DFT results

According to PET-OMat-S (machine-learned potential), NaTaS$_{3}$ in Amm2 has a volume per atom of 23.6 Å³ per atom. At the CHGNet 0.3.0 (machine-learned potential) level, wurtzite CdS shows a volume per atom of 26.2 Å³ per atom. Experiment gives it a volume of 25.12 Å³/atom (diffraction). At the SevenNet-l3i5+D3(BJ) (machine-learned potential) level, Ba$_{2}$HgB$_{2}$O$_{6}$ in R$\bar{3}$m (under 8 GPa pressure) shows a volume per atom of 13.2 Å³ per atom. According to PBE+D3, Sb$_{2}$Te$_{3}$ in R$\bar{3}$m (under 4 GPa pressure) has a volume per atom of 30.1 Å³ per atom. When Sb2Te3 (R-3m) at ambient pressure is measured, the volume is 31.97 Å³/atom (302 K, diffraction). At the AM05 level, RuAgCuIn in Pmmm shows a volume per atom of 15.2 Å³ per atom. At the GGA-PBE level, BaAl$_{2}$TiO$_{6}$ in R32 shows a volume per atom of 11.2 Å³ per atom. At the GGA-PBEsol level, La3Tl in Pm-3m shows a volume per atom of 30.7 Å³ per atom. As measured, it has a volume of 33.75 Å³/atom (diffraction). According to GGA-PBE, Sr$_{2}$LaNbO$_{6}$ in P4/mmm has a volume per atom of 16.4 Å³ per atom. At the GGA-PBEsol level, MgCdZnO$_{3}$ in Imm2 shows a volume per atom of 13.3 Å³ per atom. According to PET-OMat-S (machine-learned potential), Ir$_{3}$Ru$_{2}$PtSi$_{3}$ in Amm2 has a volume per atom of 14.3 Å³ per atom. According to MACE-MPA-0 (machine-learned potential), Cd$_{3}$Hg$_{3}$Be$_{5}$ZnS$_{12}$ in P31m (biaxially strained by -1.5% in the (0001) plane) has a volume per atom of 20.1 Å³ per atom. At the Stillinger-Weber (force field) level, ordered Hg$_{0.5}$Zn$_{0.5}$Se in P3m1 shows a volume per atom of 25.3 Å³ per atom.